{"formula": "Nb5Si3", "sg": "No. 140", "xc": "revPBE+D3", "lattice constant a [Å]": 6.491, "lattice constant c [Å]": 11.691, "expt.": "a = 6.57, c = 11.884 Å (α, tetragonal, Cr5B3 type)"}
{"formula": "YbPO4", "sg": "I41/amd", "xc": "r2SCAN+D4", "spin moment of Yb [μB]": 0.97}
{"formula": "O4SiZn2", "sg": "No. 148", "xc": "r2SCAN+D4", "lattice constant a [Å]": 13.903, "lattice constant c [Å]": 9.271, "expt.": "a = 13.94, c = 9.309 Å (willemite, phenacite type)"}
{"formula": "marcasite FeTe2", "xc": "LAK", "spin moment of Fe [μB]": 3.39}
{"formula": "rock-salt OSr", "sg": "No. 225", "xc": "r2SCAN+D4", "static permittivity": 16.7, "expt.": "static permittivity = 13.1 (rocksalt)"}
{"formula": "B10Ba2O17", "sg": "No. 2", "case": "based on the r2SCAN crystal structure", "xc": "G0W0@r2SCAN", "theoretical band gap [eV]": 8.99}
{"formula": "chalcopyrite CuInS2", "sg": "No. 122", "xc": "r2SCAN0", "volume [Å³/atom]": 21.2, "expt.": "volume = 21.20 Å³/atom (diffraction)"}
{"formula": "AlB2-type TiB2", "sg": "P6/mmm", "xc": "revTPSS", "bulk modulus [GPa]": 267, "expt.": "bulk modulus = 244 GPa"}
{"formula": "BrNaO3", "sg": "No. 198", "xc": "revPBE", "energy of formation [eV/atom]": -0.47, "expt.": "formation enthalpy = -334.1 kJ/mol (298.15 K, National Bureau of Standards evaluation of thermochemical measurements)"}
{"formula": "ICl", "sg": "P21/c", "xc": "revPBE+D3", "lattice constant a [Å]": 11.732, "lattice constant b [Å]": 4.293, "lattice constant c [Å]": 11.795, "cell angle β [degrees]": 116.95}
{"formula": "B1 MnO", "xc": "RPBE", "TO phonon at Γ [cm⁻¹]": 159, "expt.": "zone-centre TO phonon = 270 cm⁻¹ (reflectance)"}
{"formula": "α-AlH3", "xc": "AM05", "energy of formation [eV/atom]": 0.05, "expt.": "formation enthalpy = -0.0285 eV/atom"}